Task: estimate the r²SCAN result for hexagonal PdCu2Sn (P-6m2, No. 187).
Answer: atomic volume 16.7 Å3/atom

Q: What does GGA-PBEsol give for B1 SrS?
A: The atomic volume is 26.7 Å3/atom.
Experimentally, SrS (Fm-3m) has a volume of 27.14 Å³/atom (diffraction).

Q: What does GGA-PBEsol give for rocksalt ZrN (Fm-3m, No. 225)?
A: The atomic volume is 11.8 Å3/atom.
Experimentally, it has a volume of 11.99 Å³/atom (diffraction).

Task: estimate the MS2 result for rocksalt LaTe (Fm-3m, No. 225).
Answer: atomic volume 33.2 Å3/atom
Experimentally, it has a volume of 33.32 Å³/atom (diffraction).